| formula | space group | case | method | remark | result | measured |
|---|---|---|---|---|---|---|
| Ga3InN3As | P3m1 | - | hybrid DFT (HSE06) | - | electronic DOS in a window of about ±0.2 eV centered on the Fermi energy 0.104 states/eV per atom | - |
| Zr3AlC2N2 | No. 156 | - | AM05 | - | V/N 14 Å³ per atom | - |
| LaAuPb | No. 186 | - | DFT (r2SCAN) | - | formation energy -0.8 eV/atom | - |
| Na2LiGaI4 | No. 139 | - | DFT (r2SCAN) | - | V/N 33 Å³ per atom | - |
| Ca2AlSbO6 | No. 12 | - | DFT (PBEsol) | - | B0 173 GPa | - |
| LaWN2 | No. 123 | - | PET-OMat-S (machine-learned potential) | - | V/N 14 Å³ per atom | - |
| Zn3Si | No. 194 | - | DFT (PBEsol) | - | electronic DOS in a window of about ±0.2 eV centered on the Fermi energy 0.364 states/eV per atom | - |
| NiCu2 | No. 139 | ε_[110] = -0.8%, uniaxial | DFT (PBEsol) | without LO-TO splitting | highest-frequency Γ mode without LO–TO splitting 261 1/cm | - |
| AcHgO6I | No. 149 | (0001) biaxial strain, ε∥ = +3%, ε⊥ = 0 | DFT (PBEsol) | doubtful | total (electronic + ionic) dielectric constant 19 | - |
| Hf2SiO | No. 194 | +1.5% (0001) biaxial strain | DFT (PBEsol) | - | V/N 14 Å³ per atom | - |
| ordered Cd0.2Mg0.8S0.8Se0.2 | No. 119 | - | DFT (r2SCAN) | - | mass density 2.897 g/cm3; mean NN distance 2.476 Å; a-axis lattice constant 4.080 Å; unit cell dimension c 28.71 Å; average of the 4 shortest interatomic distances from the Mg site 2.484 Å | - |
| RuNiAgAl2 | No. 107 | +0.75% (001) biaxial strain | optB86b-vdW | - | V/N 14 Å³ per atom | - |
| Mg2HgZn2Te5 | R3m | at 2 GPa | hybrid DFT (HSE06) | - | theoretical direct band gap 1.574 eV | - |
| MgTe | F-43m | on the lattice of MnTe | DFT (r2SCAN) | without LO-TO splitting | highest-frequency Γ mode without LO–TO splitting 253 1/cm | unstrained MgTe (phase not stated): zone-centre TO phonon = 235 cm⁻¹ (300 K, Raman spectroscopy) |
| CuYO2 | No. 12 | - | DFT (PBEsol) | - | B0 127 GPa | - |
| magnesium boronitride | No. 123 | - | DFT (LDA) | - | V/N 10 Å³ per atom | Mg3BN3 (P63/mmc): volume = 12.46 Å³/atom (diffraction) |